Simulation summary

| compound | space group | system | functional | remark | volume [Å³/atom] | measured |
|---|---|---|---|---|---|---|
| HgFe6Si4 | R-3m | - | DFT-PBE | - | 12.6 | - |
| AgLiCSe3 | Cc | at 6 GPa | BLYP+D3 | - | 18.9 | - |
| HgCdSTe | P3m1 | -0.5% uniaxial strain parallel to [0001] | Stillinger-Weber (force field) | - | 29.1 | - |
| CSi3O8 | P3m1 | - | SevenNet-l3i5+D3(BJ) (machine-learned potential) | - | 15.2 | - |
| InAuTe | P63/mmc | - | PET-OMat-S (machine-learned potential) | - | 28.2 | - |
| Mg2AsBr | R-3m | - | MACE-MPA-0 (machine-learned potential) | - | 23.4 | - |
| Ag2Mg3Li3 | Amm2 | biaxial ε_∥ = +1%, (001) plane | DFT-PBEsol | - | 18.2 | - |
| Zn3CdS3Se | Cm | biaxial ε_∥ = -0.8%, (001) plane | DFT-r2SCAN | - | 21.6 | - |
| NbVO4 | P-421m | - | CHGNet 0.3.0 (machine-learned potential) | - | 11.6 | - |
| LiAgSe | P21 | +1% biaxial strain in the (001) plane | DFT-PBEsol | - | 18.3 | - |
| PbSi3C3Sn | P3m1 | -3% uniaxial strain along [11-20] | rev-vdW-DF2 | doubtful: the cells may differ in a second way, such as a distortion that only some of them made, so their differences needn't come from the stated change | 15.2 | - |
| TiZnMnO4 | Imma | -0.75% uniaxial strain parallel to [001] | rigid-ion Morse (force field) | - | 11.3 | - |
| Co3Ir | Pm-3m | - | DFT (LDA) | doubtful | 10.9 | - |
| AlIn6P3Sb4 | R3m | - | DFT-PBEsol | - | 29.7 | - |
| MgZn4S3Se2 | R3m | -1.2% uniaxial strain along [1-100] | AM05 | - | 21.7 | - |
| Sn4S5Se3 | Pm | Pm site ordering, fraction of unlike pairs = 33% | PBE+D3(BJ) | - | 23.7 | - |
| hafnium titanate (HfTiO4) | P-4m2 | - | DFT-PBEsol | - | 10.3 | - |
| alpha-magnesium dichloride | R-3m | - | r2SCAN+D3(BJ)-ATM | - | 22.3 | volume 21.88 Å³/atom (diffraction) |
| LiVO2 | I41/amd | - | MACE-MPA-0 (machine-learned potential) | - | 9.6 | - |
| AlInSb2 | R3m | at 8 GPa | PET-OMat-S (machine-learned potential) | - | 28.9 | - |
| AgHg | Pm-3m | - | revPBE | - | 21.4 | - |
| MoZrN2 | P-6m2 | - | DFT-r2SCAN | - | 12.8 | - |
| PtVS2Se2 | P-3m1 | - | rev-vdW-DF2 | - | 19.4 | - |
| W2Mo2S7Se | Pm | -2.4% biaxial strain in the (001) plane | PBE+D3(BJ) | - | 17.0 | - |